Simulation summary

Q: What does r²SCAN give for Ta2Fe3AlSb (space group R3m)?
A: The volume is 14.6 Å³/atom.

Q: What does r²SCAN give for Ti5Hg3B4CN (space group P3m1) (no spin)?
A: The volume is 12.5 Å³/atom.

Task: estimate the r²SCAN result for TiFe5Si2 (space group P4/mmm).
Answer: volume 10.9 Å³/atom

Q: What does r2SCAN+rVV10 give for Ta3WS8 (space group Cm)?
A: The volume is 19.1 Å³/atom.

Experiment gives LiYO2 (P21/c) a volume of 12.87 Å³/atom (diffraction).
Q: What does r²SCAN give for LiYO2 (space group R-3m)?
A: The volume is 12.2 Å³/atom.

Q: What does HSE give for K2YScSe4 (space group P2/m)?
A: The volume is 27.6 Å³/atom.

Task: estimate the r²SCAN result for Nb2CrB2 (space group P4/mbm).
Answer: volume 11.4 Å³/atom

Measurements on K2Te2 (P63/mmc) find a volume of 42.70 Å³/atom (diffraction).
Q: What does r2SCAN+rVV10 give for β-K2Te2 (space group P63/mmc)?
A: The volume is 40.6 Å³/atom.

Task: estimate the r2SCAN+rVV10 result for Ba2MgH6 (space group P63mc).
Answer: volume 14.1 Å³/atom

Task: estimate the r²SCAN result for Zr4Ni2In5 (space group P2/m).
Answer: volume 20.3 Å³/atom

Task: estimate the r²SCAN result for W5Re2C7 (space group P-6m2).
Answer: volume 10.3 Å³/atom

Task: estimate the r²SCAN result for KNaSr4Ti4Ta2N12 (space group P4/nmm).
Answer: volume 15.0 Å³/atom